First-principles data

compound; symmetry; case; method; remark; result; measured
InGaS3; No. 169; Ge_Ga, 1 in 6; HSE06 hybrid DFT; -; "calculated largest energy gap near the Fermi level 2.332 eV; calculated HOMO-LUMO energy gap ΔEHL 0.000 eV"; undoped InGaS3 (P61): band gap 2.73 eV (imaging spectroscopic ellipsometry)
wurtz-stannite MgCu2SiS4; -; Pt_Cu, 6.25% Pt; r2SCAN meta-GGA; -; "unit cell dimension a 7.520 Å; lattice parameter b 6.446 Å; c lattice constant 6.177 Å; average distance from the dopant site to its 4 nearest neighbors 2.488 Å; relative change in volume per atom 0.425 %"; -
MgS2; No. 205; (110) surface plane, 8.6 Å film; HSE06 hybrid DFT; -; "nearest-neighbor distance averaged over all atoms 2.218 Å; film thickness t from the outermost nuclear positions 8.347 Å; separation of the closest pair of atoms 2.065 Å"; -
Cu2InAlTe4; I-42m; (100) surface, 6.1 Å film; GGA-PBEsol; -; surface energy 0.51 J m⁻²; -
In6AlP6Sb; No. 160; V_P^× (site 3 of 6), 42-atom cell, from the pure elements; GGA-PBEsol; doubtful: it relaxed to a cell whose proportions differ from the given one's by over 8%; defect formation energy 1.85 eV; -
YAu4Zn3; No. 166; Zr_Y, 1 in 4; MACE-MPA-0 (machine-learned potential); -; energy of substitution 0.98 eV; -
VW; No. 227; (111) surface plane, 14.1 Å film; r2SCAN meta-GGA; -; DOS within ~0.2 eV of EF 0.873 states/eV per atom; -
V4AlC2P; No. 187; -; DFT-LDA; doubtful: it includes the strain energy of another functional's geometry; ΔHf -0.69 eV per atom; -
CdIn2SiAs4; No. 121; -; PET-OMat-S (machine-learned potential); -; average volume per atom 27.2 Å³ per atom; -
Zr5CoSb3; No. 193; Cu_Co, 1 in 4; SevenNet-l3i5 (machine-learned potential); -; energy of substitution -0.23 eV; -
Hf3Cu; No. 123; -; GGA-PBEsol; -; "DOS within ~0.2 eV of EF 0.820 states/eV per atom; mean Fermi velocity ⟨vF⟩ 2.796 10⁵ m/s; Hill-averaged shear modulus GH 53.87 GPa; Hill Young's modulus EH 141.2 GPa; elastic constant C11 202.6 GPa; elastic constant C12 67.41 GPa"; -
ZrNb2Pt; Ama2; -; PET-OMAD-S (machine-learned potential); -; B0 173 GPa; -